r²SCAN+rVV10 predicts that Sc2TiSnO6 (space group P-31c) has a density of 3.61 g/cm³, a formation energy ΔEcp relative to the most competing phases of 45 meV atom⁻¹ and a cohesion energy of 6.61 eV/atom.
r2SCAN gives Re2Si3 (space group I4/mmm) a formation energy per atom of -0.33 eV/atom.
r2SCAN predicts that CuTe2Cl (space group P21/c) has a net magnetic moment μ of 0.00 μ_B/atom.
r2SCAN predicts that InNbWN4 (space group Imm2) has an atomic volume of 12.4 Å3/atom.
HSE06 with spin-orbit coupling predicts that CsSrBi (space group Pnma) has a computed bandgap of 1.16 eV.
HSE06, with r²SCAN's spin-orbit correction and a shift set by hand predicts that CdZnSe2 (space group P-4m2) (light: lamp, lifetime: 1, gap: HSE06, bands: semilocal, shift: 0.07) (remark: with an input set by hand) has a computed cell absorber Eg of 1.75 eV. Experimentally, CdZnSe2 (alloy, F-43m) has a band gap of 2.1 eV (experimental value quoted from Adachi's 2009 compilation).
r²SCAN+rVV10 predicts that Sb3Te7 (space group C2) has an atomic volume of 32.8 Å3/atom.
r²SCAN+U predicts that a (201) slab of La3Mg4Sb5O21 (space group P1) (remark: may be polar) has a surface formation energy of 1.41 J/m^2.
r2SCAN gives FeCoNi2Al2 (space group P-3m1) a density of 6.79 g/cm³, a cohesion energy of 4.75 eV/atom and a density of states at the Fermi level of 0.491 per eV per atom.
r²SCAN+U gives CoV2O4 (space group I41/amd) an elastic shear modulus of 68 GPa and a modulus of elasticity of 182 GPa.
diffusion Monte Carlo on cohesion (with LDA's fixed nodes) gives rock-salt CsF (space group Fm-3m) a diffusion Monte Carlo cohesive energy of 3.67 eV/atom. In the lab, it shows a cohesive energy of 171.5 kcal/mol.
r2SCAN gives Y2Mn2Ni (space group Cmce) an atomic volume of 20.7 Å3/atom.
r2SCAN gives BaSr2Mn4Cd2As4 (space group I4/mmm) an atomic volume of 24.6 Å3/atom.
r2SCAN gives Sc16RuGa6Al9 (space group Fm-3m) an atomic volume of 18.7 Å3/atom.
r²SCAN+rVV10 gives Sn2TaO6 (space group Pnna) a formation energy per atom of -2.36 eV/atom.
r2SCAN predicts that Ag2ReCl6 (space group P-31m) has a formation energy per atom of -0.76 eV/atom.